Simulation summary

We ran PBEsol on a neutral Sr vacancy in Sr2RhCoSi2 in P-4m2 (24-atom cell, from the pure elements) and found that its defect formation enthalpy ΔH_f is 2.6 eV.
When V2Sr2O7 in C2/m, monoclinic is calculated with HSE06, the volume is 17 Å³/atom. In experiments on V2Sr2O7 (P41), the volume is 14.50 Å³/atom (diffraction).